Compound & Symmetry & System & Functional & Remark & Average volume per atom [Å3/atom] & experiment \\
\hline
aluminum silicide Al6Si5 & #167 & -1% uniaxial strain parallel to [0001] & DFT-LDA & - & 18.6 & - \\
vanadium molybdenum oxide V2MoO8 & #5 & - & GGA-PBEsol & - & 12.7 & V2MoO8 (Cmm2): volume = 13.18 Å³/atom (diffraction) \\
bismuth chromium fluoride BiCrF6 & #148 & - & WC & doubtful: it relaxed to a cell whose proportions differ from the given one's by over 8% & 14.3 & - \\
sulfur & #14 & -2.4% uniaxial strain parallel to [001] & PET-OMAD-S+D3(BJ) (machine-learned potential) & - & 21.7 & unstrained S (Fddd): volume = 25.32 Å³/atom (diffraction) \\
intermetallic Hf2CrMn & #225 & -2% uniaxial strain parallel to [111] & DFT-LDA & - & 15.1 & - \\
intermetallic PdPt5 & #12 & - & r2SCAN meta-GGA & - & 15.2 & - \\
magnesium zinc telluride MgZn2Te3 & #9 & - & HSE06 hybrid DFT & - & 30.5 & - \\
B1 C1 Fe1 Hf1 & #129 & (001) biaxial strain, ε = +1.5% & GGA-PBEsol & not the ground state & 10.5 & - \\